DFT results

rhombohedral LaGaO3 (space group R-3c)
functional: r²SCANh
computed band gap: 5.4 eV
experiment: LaGaO3 (orthorhombic perovskite, Pnma): band gap 4.4 eV

hexagonal Ti6O9(BO3)N (space group No. 174)
functional: DD-RSH-CAM
computed band gap: 3.4 eV

cubic perovskite KOsO3
functional: HSE06
computed band gap: 1.7 eV

monoclinic Sr2Dy2CuAuTe6 (space group No. 11)
functional: r²SCAN+rVV10
remark: 4f levels left out
computed band gap: 0.8 eV

LaIr3B2 (space group P6/mmm)
functional: HSE06
computed band gap: 0.0 eV
experiment: band gap 0 eV (a metal, no gap)

orthorhombic NaGdTi2O6 (space group No. 36)
functional: HSE06
computed band gap: 4.1 eV

hexagonal Mg2NiO3 (space group No. 194)
functional: r²SCAN+U
computed band gap: 3.9 eV

SbTeI (space group C2/m)
functional: DD-RSH-CAM with spin-orbit coupling
computed band gap: 1.1 eV
experiment: SbTeI (phase not stated): optical gap 1.25 eV (along c, light polarised E parallel to c)

cubic Cu3Ge5P6 (space group No. 217)
functional: r²SCAN
computed band gap: 0.8 eV

hexagonal Na6BeO4 (space group No. 186)
functional: DD-RSH-CAM
computed band gap: 5.8 eV

Ga2Al4O9 (space group P63cm)
functional: HSE06
computed band gap: 4.6 eV

TiGe2N4 (space group R-3m)
functional: HSE06+D3
computed band gap: 2.1 eV

chalcopyrite ZnSiSb2
functional: TASK
computed band gap: 1.2 eV

tetragonal BeGeN2 (space group No. 112)
functional: evGW0
computed band gap: 5.2 eV
experiment: BeGeN2 (Pmc21): band gap 4.9 eV (powder, diffuse reflectance)

β-As2Te3 (space group R-3m)
functional: HSE06+D3
computed band gap: 0.4 eV
experiment: As2Te3 (amorphous): optical gap 0.83 eV (298 K, from (αħω)^1/2 extrapolation)

cubic LiZrIrSn (space group No. 216)
functional: r²SCANh
computed band gap: 2.3 eV